Calculated properties

We ran HSE06@PBE on AlGaInP3 (space group P3m1, no. 156) (+4.5% shear, axes [0001] and [11-20]) and found that its calculated band gap is 1.70 eV.

We ran DFT-r2SCAN on Ge3Mo5 (space group I4/mcm, no. 140) (under biaxial strain of +1.6% in the (001) plane) and found that its calculated band gap is 0.00 eV. Measurements on unstrained Ge3Mo5 (I4/mcm) find a band gap of 0 eV (metallic, no gap).

When ordered W0.75Mo0.25Te2 (space group Pmm2, no. 25) is calculated with HSE06@PBE, the calculated band gap is 1.17 eV.

When CrNiO4 (space group Pnma, no. 62) is calculated with DFT-PBE, the calculated band gap is 0.21 eV.

When K2SbNbO6 (space group P4/mmm) is calculated with HSE06@PBE, the calculated band gap is 2.24 eV.

We ran DFT-HSE06 on ordered CdScAl0.5Ga0.5O4 (space group Pm, no. 6) and found that its calculated band gap is 3.57 eV.

We ran mBJ on AlIn5P6 (space group Pm, no. 6) (under biaxial strain of +2% in the (001) plane) and found that its calculated band gap is 1.47 eV.

When TaNbO5 (space group Cmcm) is calculated with HSE03, the calculated band gap is 2.35 eV.

We ran DFT-PBEsol on MgZnO2 (space group P-4m2) and found that its calculated band gap is 2.03 eV. In the lab, Mg0.5Zn0.5O (alloy) shows a band gap of 4.5 eV (film).

We ran HSE06@PBE on GaPO4 (space group I-4) and found that its calculated band gap is 6.55 eV. Experiment gives GaPO4 (P3121) a band gap of 7.1 eV.

We ran DFT-PBE on HgMn2S3 (space group Imm2, no. 44) (opposite spins on successive (001) layers) and found that its calculated band gap is 0.67 eV.

When ordered Ba0.5Sr0.5HfO3 (space group P4/mmm, no. 123) (+2% axial strain in the [110] direction) is calculated with DFT-PBE, the calculated band gap is 3.59 eV.

We ran PBE+D3(BJ) on ordered GaTe0.75Se0.25 (space group P-3m1, no. 164) (ordering with P-3m1 symmetry, 0% of pairs unlike) and found that its calculated band gap is 0.24 eV.

When ordered Hg0.75Zn0.25 (space group I4/mmm, no. 139) is calculated with PBE+D4, the calculated band gap is 0.00 eV.

We ran PBE0 on ordered GaP0.25As0.75 (space group R3m, no. 160) ((0001)-plane biaxial strain: +1%, cell clamped out of plane) and found that its calculated band gap is 1.69 eV. As measured, GaP0.25As0.75 (alloy, F-43m) has a band gap of 1.72 eV (film, photoluminescence).

We ran DFT (LDA) on Zn2Sc3AlO8 (space group R-3m) and found that its calculated band gap is 3.18 eV.